Calculated properties

Crystal; Space group; Method; Remark; Result; expt.
ErI6KSn; P312; r2SCAN+rVV10; -; "hole mass (in the ab plane) 3.9 m_e; hole mass (along c) 2.5 m_e"; -
Ag3Ga2Sr; P6/mmm; r2SCAN meta-GGA; -; volume 21 Å³ per atom; -
Ti3NiRhIrGa3; P-6; r2SCAN meta-GGA; metallic, and in good metals electrons carry most of the heat; "bulk over shear modulus 2.01; longitudinal sound speed 5.78 km/s; transverse sound speed 3.16 km/s; mean sound speed 3.52 km/s; Debye temperature 430 K; minimum lattice thermal conductivity 1.1 W/(m K)"; -
Mn3Pd2Au4; P-1; r2SCAN meta-GGA; -; magnetic moment 0.0 μB per atom; -
BaNiMo2O8; R-3; r2SCAN+U; -; magnetic moment 0.2 μB per atom; -
Ca2Ir3RhSb4; P-4m2; r2SCAN meta-GGA; -; "sizes of spin moments (with spin-orbit coupling, Rh) 0.22 μB; net spin moment (with spin-orbit coupling) 0.35 μB per formula unit"; -
sulvanite-type Cu3Se4V; -; r2SCAN meta-GGA; -; "electrons per atom (filled shells, Cu 3d) 9.7; band centre from the valence band top (filled shells, Cu 3d) -2.52 eV; electrons per atom (filled shells, V 3d) 3.9; band centre from the valence band top (filled shells, V 3d) -2.54 eV; electrons per atom (filled shells, Se 4p) 4.6; band centre from the valence band top (filled shells, Se 4p) -3.48 eV"; -
Fe3Li4MnO8; C2/m; HSE06 hybrid DFT; -; calculated band gap 2.2 eV; -
SrBiO2Cl; Cmcm; HSE06 hybrid DFT; -; "calculated least direct gap 4.60 eV; calculated band gap with spin-orbit coupling 4.22 eV; calculated least direct gap with spin-orbit coupling 4.28 eV"; band gap = 3.5 eV (powder)
FeNdSi; P4/nmm; r2SCAN meta-GGA; -; bulk modulus 78 GPa; -
Mg14TiY; Pm; r2SCAN meta-GGA; -; "mean Bader basin volume (Y) 22.0 Å³; mean Bader basin volume (Mg) 21.3 Å³; mean Bader basin volume (Ti) 47.5 Å³"; -
CaMg6Sr5; Immm; r2SCAN meta-GGA; -; "wavelength (dip in reflectance) 700 nm; reflectance (dip in reflectance) 52 %"; -
Bi3LaRh; Pbcm; r2SCAN+rVV10; -; "plasma frequency 3.48 eV; rms Fermi velocity 4.99 ×10⁵ m/s; resistivity times mean free path 23.7 ×10⁻¹⁶ Ω m²; lowest plasma frequency 1.49 eV; highest plasma frequency 4.40 eV; resistivity times mean free path along best axis 16.6 ×10⁻¹⁶ Ω m²"; -
AlBa3N3; P21/c; r2SCAN meta-GGA; -; "electrons per atom (filled shells, Ba 5p) 5.9; band centre from the valence band top (filled shells, Ba 5p) -12.68 eV; electrons per atom (filled shells, Al 3p) 1.1; band centre from the valence band top (filled shells, Al 3p) -3.26 eV; electrons per atom (filled shells, N 2p) 4.7; band centre from the valence band top (filled shells, N 2p) -1.38 eV"; -
Ga2HgI8Pb; C2/m; r2SCAN+rVV10; -; "mean Bader basin volume (Pb) 27.7 Å³; mean Bader basin volume (Hg) 49.9 Å³; mean Bader basin volume (Ga) 15.4 Å³; mean Bader basin volume (I) 48.5 Å³"; -
InSe6Sr5; C2/m; HSE06 hybrid DFT; -; calculated least direct gap 0.69 eV; -